Measurements on ZnSnAs2 (I-42d) find a band gap of 0.7 eV (polycrystal, thermal gap from Arrhenius slope of high-temperature conductivity). According to evGW0@r2SCAN, chalcopyrite zinc tin arsenide in I-42d, No. 122 has a calculated bandgap energy of 0.66 eV.

At the r2SCAN50 level, monoclinic Ca1 Cl6 Pb2 in C2/m, No. 12 shows a calculated bandgap energy of 7.38 eV.

At the HSE level, cubic N1 Ta1 Zr3 in Pm-3m, No. 221 shows a density of electronic states g(E) within roughly 0.2 eV on either side of the Fermi level of 0.449 states/eV per atom.

According to r²SCAN, monoclinic ordered Zr0.25Ti0.75Si in Cm, No. 8 (+1% uniaxial strain along [100]) has a lattice parameter a of 7.254 Å, a unit-cell edge length b of 7.251 Å, a lattice parameter c of 5.089 Å, a volumetric mass density of 4.611 g cm⁻³, an average nearest-neighbor distance of 2.493 Å and a min. Zr–1NN distance of 2.620 Å.

According to revTPSS, tetragonal Cu1 Sn1 Y2 in P4/mmm, No. 123 has a density of electronic states g(E) within roughly 0.2 eV on either side of the Fermi level of 0.903 states/eV per atom and an average vF of 2.825 10⁵ m/s.

As measured, AlN (F-43m) has a smallest direct gap of 5.93 eV (film, spectroscopic ellipsometry). At the HSE level, AlN in F-43m (at 6 GPa) shows a calculated direct band gap of 5.834 eV.

Measurements on unstrained MgTiO3 (geikielite, R-3) find a band gap of 3.7 eV. According to HSE, MgTiO3 in R3c (on the lattice of MgSnO3) has a calculated direct band gap of 5.143 eV.

At the r²SCAN level, Li2MgZnH6 in R3 (at 12 GPa) shows a calculated bandgap energy of 3.50 eV.

Experimentally, unstrained LaAlO3 (R-3c) has a volume of 10.85 Å³/atom (diffraction). At the GGA-PBEsol level, rhombohedral lanthanum aluminate (+0.8% uniaxial strain along [0001]) shows a volume per atom of 10.8 Å^3/atom.

At the HSE level, tetragonal Br1 Cs2 F5 K1 Mo1 in I4mm, No. 107 (-3% biaxial strain in the (001) plane) (remark: without LO-TO splitting) shows an ω_max(Γ) of 485 cm⁻¹.

According to r²SCAN, triclinic Al1 Mg1 Se1 Te3 Tl1 in P1, No. 1 has a softest optical mode frequency at q = 0 (negative if unstable) of 49.93 cm⁻¹.

At the HSE12 level, monoclinic Ag3 Bi1 Cd2 O6 in C2/m, No. 12 (remark: doubtful) shows a calculated direct band gap of 1.331 eV.

According to HSE12s, hexagonal Cr3 N1 in P6322, No. 182 (-4.5% biaxial strain in the (0001) plane, other dimensions held) (remark: without LO-TO splitting) has an ω_max(Γ) of 791 cm⁻¹.

At the GGA-PBEsol level, wolframite-type gallium tantalate in P2/c, No. 13 (+2.4% biaxial strain in the (001) plane, other dimensions held) shows a ΔE vs. the undeformed cell of 17.50 meV per atom and a mean in-plane stress σ∥ (positive = tensile) of 10.38 GPa.

According to HSE, monoclinic Ca6 Se5 in C2/m, No. 12 has a volume per atom of 28.1 Å^3/atom.

According to BEEF-vdW, hexagonal Ba1 Ca1 O1 Te1 in P63mc, No. 186 has a volume per atom of 32.1 Å^3/atom.

According to r²SCAN, tetragonal Ba2 F2 Mg1 Te2 in P-4m2, No. 115 has a volume per atom of 28.3 Å^3/atom.

According to PBEsol+DMFT, ScMoSnN in P-3m1 has a long-time d-shell moment in the paramagnet (maximum over sites) of 0.138 μ_B, a largest unscreened (instantaneous) d-shell local moment of 1.762 μ_B and a mass enhancement m*/m of 1.088.

According to r2SCAN+D3(BJ), Ta3MoO6 in R3 has a volume per atom of 11.2 Å^3/atom.

According to GGA-PBEsol, tetragonal As2 Cd1 Pb1 in P-4m2, No. 115 has a C13 of 42.08 GPa, a C33 of 62.67 GPa, a C44 of 24.46 GPa, a polycrystalline Poisson's ratio ν (Hill average) of 0.341, a vL (polycrystal) of 3.325 km s⁻¹ and a S-wave velocity of the polycrystalline material of 1.632 km s⁻¹.

When unstrained WSnO4 (β, P213) is measured, the optical gap is 2.91 eV (powder, microcubes). At the HSE level, WSnO4 in Pnna (+0.5% biaxial strain in the (001) plane) (remark: doubtful: two programs disagree under PBEsol) shows a calculated direct band gap of 2.456 eV.

At the M11 level, Cd2HgS2Te in P3m1 shows a calculated bandgap energy of 4.25 eV.

At the WC level, tetragonal ordered Sn0.5Ge0.5Se2 in P-42c, No. 112 (remark: doubtful: the gap is so narrow that the bands may be inverted) shows a conduction-band effective mass of 0.11 m0.

According to r2SCAN+rVV10, monoclinic ordered Sn0.5Si0.125Ge0.375 in Cm, No. 8 (+0.5% uniaxial strain along [001]) has a ΔE vs. the undeformed cell of 0.222 meV per atom and a stress along the uniaxial loading direction (positive for tension) of 0.509 GPa.